{"compound": "SnGe", "space_group": "F-43m", "method": "PBEsol", "volume [Å³/atom]": 28.8}
{"compound": "ZnMgO2", "space_group": "P3m1", "system": "biaxially strained by +3.6% in the (0001) plane, cell otherwise fixed", "method": "PBE", "static dielectric constant": 9.3}
{"compound": "Pb4MgS3Se2", "space_group": "Cm", "system": "shear strain of +4.5% between the [001] and [010] directions", "method": "r2SCAN", "calculated band gap [eV]": 0.86}
{"compound": "L12 Pd3Ti", "space_group": "Pm-3m", "expt.": "volume = 13.94 Å³/atom (diffraction)", "method": "PET-OMat-S (machine-learned potential)", "volume [Å³/atom]": 15.1}
{"compound": "Mg2AsBr", "space_group": "R3m", "method": "r2SCAN", "remark": "without LO-TO splitting", "highest zone-center phonon frequency [cm-1]": 350}
{"compound": "D022 tantalum trialuminide", "expt.": "volume = 15.75 Å³/atom (293 K, diffraction)", "method": "LDA", "volume [Å³/atom]": 15.1}
{"compound": "cuprite-type silver oxide", "expt.": "volume = 17.98 Å³/atom (diffraction)", "method": "MACE-MPA-0+D3(BJ) (machine-learned potential)", "volume [Å³/atom]": 18.1}
{"compound": "InGa5N6", "space_group": "Cm", "system": "+1% biaxial strain in the (001) plane", "method": "GFN1-xTB (tight binding)", "volume [Å³/atom]": 13.7}
{"compound": "kagome iron germanide", "system": "antiferromagnetic order between adjacent (0001) planes", "expt.": "FeGe (B20, P213): saturation moment per atom = 0.5 μB (bulk, field-saturated helimagnet)", "method": "LDA", "net magnetic moment [μB/atom]": 0.00}
{"compound": "PtRb2H6", "space_group": "Fm-3m", "system": "fixed Cs2PtH6 cell", "method": "MACE-MPA-0 (machine-learned potential)", "longitudinal speed of sound in a polycrystal [km/s]": 2.157, "transverse speed of sound in a polycrystal [km/s]": 1.233, "elastic Debye temperature [K]": 150.2}
{"compound": "SiO2 (silica)", "space_group": "C2/c", "system": "-1.6% uniaxial deformation along [001]", "expt.": "unstrained SiO2 (phase not stated): band gap = 9.1 eV (298 K)", "method": "HSE06@PBE", "calculated band gap [eV]": 7.55}
{"compound": "Au7Fe", "space_group": "Im-3m", "method": "MACE-MPA-0 (machine-learned potential)", "formation energy [eV/atom]": 0.14}
{"compound": "ZnCu2Li", "space_group": "P4/mmm", "method": "SevenNet-l3i5 (machine-learned potential)", "elastic constant C44 [GPa]": 45.28, "Poisson's ratio (Hill average)": 0.343, "longitudinal speed of sound in a polycrystal [km/s]": 4.418, "transverse speed of sound in a polycrystal [km/s]": 2.162, "elastic Debye temperature [K]": 309.4}
{"compound": "HfSi3C2Ge2", "space_group": "P3m1", "method": "GFN1-xTB (tight binding)", "volume [Å³/atom]": 17.6}
{"compound": "Mo3Ti3SiGe2", "space_group": "P-62m", "method": "revPBE", "volume [Å³/atom]": 15.8}
{"compound": "CuKH2O2", "space_group": "Amm2", "method": "SevenNet-l3i5 (machine-learned potential)", "remark": "without LO-TO splitting", "highest zone-center phonon frequency [cm-1]": 3797}
{"compound": "graphane (CH)", "space_group": "P-3m1", "system": "shear strain of +1.5% between the [11-20] and [1-100] directions", "method": "PBE+D3(BJ)", "static dielectric constant": 3.5}
{"compound": "Au", "space_group": "Fm-3m", "expt.": "shear modulus = 28 GPa (hard), Young's modulus = 74.5 GPa (fcc), C11 = 190 GPa (fcc, 298 K), C12 = 157 GPa (single crystal, 298 K, adiabatic)", "method": "LDA", "density of states within about 0.2 eV of the Fermi level [states/eV per atom]": 0.279, "mean Fermi velocity [10⁵ m/s]": 13.46, "shear modulus (Hill average) [GPa]": 25.36, "Young's modulus (Hill average) [GPa]": 72.95, "elastic constant C11 [GPa]": 215.8, "elastic constant C12 [GPa]": 188.3}
{"compound": "MoNb2O6", "space_group": "P42/mnm", "method": "PBEsol", "density of states within about 0.4 eV of the Fermi level [states/eV per atom]": 0.397}
{"compound": "ReSeTe", "space_group": "P-6m2", "method": "r2SCAN", "density of states within about 0.2 eV of the Fermi level [states/eV per atom]": 0.656, "spin polarisation near the Fermi level [%]": 41.51, "largest spin moment on one atom [μB]": 0.813}
{"compound": "WSiC2", "space_group": "P3m1", "method": "LDA (VWN)", "calculated band gap [eV]": 0.00}
{"compound": "In4Se3S", "space_group": "Pm-3m", "method": "r2SCAN", "density of states within about 0.2 eV of the Fermi level [states/eV per atom]": 0.477}
{"compound": "HfTiO4 (hafnium titanate)", "space_group": "P-421m", "system": "under biaxial strain of -0.8% in the (110) plane", "method": "PBE", "strain normal to the (110) plane [%]": 0.289}
{"compound": "InTlAsBr", "space_group": "Fmmm", "system": "under biaxial strain of +2% in the (100) plane", "method": "PET-OMat-S (machine-learned potential)", "energy relative to the unstrained cell [meV/atom]": 2.706, "mean in-plane stress, positive in tension [GPa]": 0.646}
{"compound": "Al2Ba", "space_group": "Fd-3m", "method": "WC", "density of states within about 0.2 eV of the Fermi level [states/eV per atom]": 0.585}
{"compound": "Sn4S7Se", "space_group": "R3m", "method": "PET-MAD-S 1.6 (machine-learned potential)", "elastic constant C44 [GPa]": 25.07, "Poisson's ratio (Hill average)": 0.248, "longitudinal speed of sound in a polycrystal [km/s]": 4.296, "transverse speed of sound in a polycrystal [km/s]": 2.486, "elastic Debye temperature [K]": 284.8}
{"compound": "Pb2Ge2Se3Te3", "space_group": "Cm", "system": "+3% uniaxial strain along [010]", "method": "PET-OMat-S (machine-learned potential)", "energy relative to the unstrained cell [meV/atom]": 1.673, "uniaxial stress, positive in tension [GPa]": 0.625}
{"compound": "anti-Ruddlesden-Popper Ca4P2O", "system": "fixed Ca4As2O cell", "method": "PBEsol", "bulk modulus [GPa]": 54}
{"compound": "Fe2Ta4S5Se5", "space_group": "Cm", "system": "no spin", "method": "PBE+D3(BJ)", "lattice constant a [Å]": 12.47, "lattice constant b [Å]": 3.297, "lattice constant c [Å]": 15.40, "density [g/cm³]": 7.293, "mean distance to the nearest neighbour [Å]": 2.381}
{"compound": "NbTa3O10", "space_group": "Amm2", "system": "under biaxial strain of -1.2% in the (001) plane", "method": "PBE", "remark": "doubtful", "hole mass (harmonic mean over directions) [m_e]": 5.855}
{"compound": "Ba3ZnTa2O9 (barium zinc tantalate)", "space_group": "P-3m1", "method": "PBEsol", "formation energy [eV/atom]": -2.94}
{"compound": "NiCo2Ti2Si4", "space_group": "P3m1", "method": "PBEsol", "calculated band gap [eV]": 0.00}